Within PET-MAD-S 1.6 (machine-learned potential), tetragonal KNa₃Ga₆ (I4mm, tetragonal) (+3% biaxial strain in the (001) plane) is found to have a mean atomic volume of 25.2 Å³/atom.

austenitic Ni₂MnGa (+4.5% biaxial strain in the (111) plane) was studied in MACE-MPA-0 (machine-learned potential), where its mean atomic volume equals 13.2 Å³/atom.

Within PET-OMAD-S (machine-learned potential), AgSe (Cccm) is found to have a mean atomic volume of 24.5 Å³/atom.

Within MACE-MPA-0 (machine-learned potential), orthorhombic ZrGe₂ (Cmcm, orthorhombic) (+1.2% uniaxial strain along [100]) is found to have a mean atomic volume of 18.3 Å³/atom. Experiment gives unstrained ZrGe2 (Cmcm) a volume of 17.78 Å³/atom (diffraction).

Within SevenNet-0 (machine-learned potential), tetragonal NaLiPb₂Cl₆ (P4/mmm, tetragonal) (at 3 GPa) is found to have a mean atomic volume of 32.1 Å³/atom.

Ruddlesden-Popper Sr₃Mo₂O₇ (I4/mmm, tetragonal) (-1% biaxial strain in the (001) plane) was studied in RPBE, where its mean atomic volume equals 13.9 Å³/atom.

RuPd2NiSi4 (Pm) (-2.4% uniaxial strain along [100]) was studied in MACE-MPA-0 (machine-learned potential), where its mean atomic volume equals 13.8 Å³/atom.

hexagonal WC (-2% biaxial strain in the (0001) plane) was studied in PET-OMat-S (machine-learned potential), where its mean atomic volume equals 10.2 Å³/atom. As measured, unstrained WC (P-6m2) has a volume of 10.32 Å³/atom (diffraction).